Sb2SO6 (C2/c); PBEsol; theoretical minimum direct energy gap: 3.022 eV
RuTaAs (F-43m, cubic); DSH; theoretical minimum direct energy gap: 1.645 eV
MgBe2Zn2S5 (R3m); r2SCAN; theoretical minimum direct energy gap: 3.419 eV
ZnCd4Mg2Te7 (R3m, rhombohedral); r2SCAN; theoretical minimum direct energy gap: 1.415 eV
NbAlSr2O6 (I4/m, tetragonal), +1.2% [110] uniaxial strain; HSE06; theoretical minimum direct energy gap: 4.518 eV
ordered Mg0.5Zn0.5S0.25Te0.75 (Pmm2, orthorhombic), +2% [100] uniaxial strain; HSE06; theoretical minimum direct energy gap: 2.174 eV
Zn2CdBeS4 (R3m, rhombohedral); HSE06; theoretical minimum direct energy gap: 2.870 eV
HfNb2O7 (Pa-3); r2SCAN; theoretical minimum direct energy gap: 4.273 eV
ZrTiS4 (P-3m1), -1.5% biaxial strain in the (0001) plane; HSE06+D3(BJ); theoretical minimum direct energy gap: 1.310 eV
In2Al2P3As (P-4m2), +3% uniaxial strain along [110]; PBEsol+D3(BJ); theoretical minimum direct energy gap: 0.996 eV
KZnSb (P63/mmc); RS-DDH+SOC; theoretical minimum direct energy gap: 1.034 eV
CO2 (R-3m), at 3 GPa; DD-PBE0; theoretical minimum direct energy gap: 12.76 eV
ordered NaInSe1.5Te0.5 (C2, monoclinic); HSE06; theoretical minimum direct energy gap: 2.273 eV
SnO (Pmn2_1, orthorhombic), under biaxial strain of -2% in the (001) plane; DD-r2SCANH; theoretical minimum direct energy gap: 2.937 eV; vs experimental value: unstrained SnO (P4/nmm): smallest direct gap 2.27 eV
Ra3BaO4 (Cmmm); optPBE-vdW; theoretical minimum direct energy gap: 2.021 eV
wolframite-type MgMoO4 (P2/c); MS1; theoretical minimum direct energy gap: 2.882 eV; vs experimental value: MgMoO4 (C2/m): band gap 4.97 eV (single crystal, optical absorption edge)